When pseudowollastonite-type SrSiO3 is calculated with rigid-ion Morse (force field), the volume is 15.4 Å³/atom. In the lab, it shows a volume of 14.87 Å³/atom (293 K, diffraction). When Cd4STeSe2 (Pc, No. 7) is calculated with Stillinger-Weber (force field), the bulk modulus K is 52 GPa. We ran SCAN on BaAs2P (C2/m, No. 12) (remark: doubtful: it includes the strain energy of another functional's geometry) and found that its formation energy per atom is -0.77 eV/atom. When Mg4CuSi (I422) is calculated with PET-OMat-S (machine-learned potential) (remark: without LO-TO splitting), the maximum zone-center phonon frequency (no LO-TO splitting) is 287 cm^-1. When Ga2Al2As3Bi (Fmm2) is calculated with GGA-PBEsol, the formation energy per atom is -0.23 eV/atom. When Cd5Hg3S8 (P3m1) (-3% biaxial strain in the (0001) plane) is calculated with PET-MAD-S 1.6+D3(BJ) (machine-learned potential), the lowest optical-branch frequency at the BZ center (negative for an imaginary mode) is 13.90 cm^-1. When Mg3Ga (Pm-3m) is calculated with GGA-PBEsol, the density of electronic states g(E) within roughly 0.2 eV on either side of the Fermi level is 0.389 states/eV per atom, the Fermi velocity averaged over the Fermi surface is 10.34 10⁵ m/s, the direction-averaged Drude plasma frequency is 8.021 eV and the bulk resistivity × MFP, directional mean is 8.675 10⁻¹⁶ Ω m². We ran GGA-PBEsol on AcCsSe2 (P63/mmc, No. 194) (remark: without LO-TO splitting) and found that its maximum zone-center phonon frequency (no LO-TO splitting) is 164 cm^-1.